First-principles data

[HSE06] Sn3Zn14Mg4PbTe2O32 (C2, No. 5): calculated band-gap energy = 2.99 eV
[HSE06] strontium copper titanate (SrCu3Ti4O12) (Im-3, No. 204): calculated band-gap energy = 3.28 eV
[DD-r2SCANH with spin-orbit coupling] 2H-molybdenum(IV) selenide: calculated band-gap energy = 1.35 eV; vs expt.: band gap = 1.1 eV (n-type)
[r²SCAN] TiHf2O6 (P21/c, No. 14): calculated band-gap energy = 3.29 eV
[HSE06] CuHTe (P213): calculated band-gap energy = 2.23 eV
[HSE06] indium triphosphide (InP3) (R-3m, No. 166): calculated band-gap energy = 0.00 eV
[r²SCAN] SnCdNi2Mn (P3m1, No. 156): calculated band-gap energy = 0.00 eV
[HSE06] TiAlSmCaO6 (Pc, No. 7) (remark: 4f levels left out): calculated band-gap energy = 4.96 eV
[r²SCAN] ScLuC (C2/m, No. 12): calculated band-gap energy = 0.00 eV
[HSE06] Sn4TiBe5Cu4Li6S20 (I-4, No. 82): calculated band-gap energy = 2.55 eV
[r2SCAN+U+rVV10] β-divanadium pentoxide: calculated band-gap energy = 1.98 eV; vs expt.: V2O5 (Pmmn): band gap = 2.06 eV (powder, diffuse reflectance)
[HSE06] defect chalcopyrite mercury indium selenide: calculated band-gap energy = 1.45 eV; vs expt.: band gap = 1.45 eV
[HSE06] CuHgAlTe3 (C222): calculated band-gap energy = 1.22 eV
[r²SCAN] Hf5Lu7K6CsO24 (C2/m, No. 12): calculated band-gap energy = 4.44 eV
[r2SCAN0] ZnTaNbO6 (C2/m): calculated band-gap energy = 5.42 eV
[r²SCAN] Li3CdSbO5 (P-1): calculated band-gap energy = 2.71 eV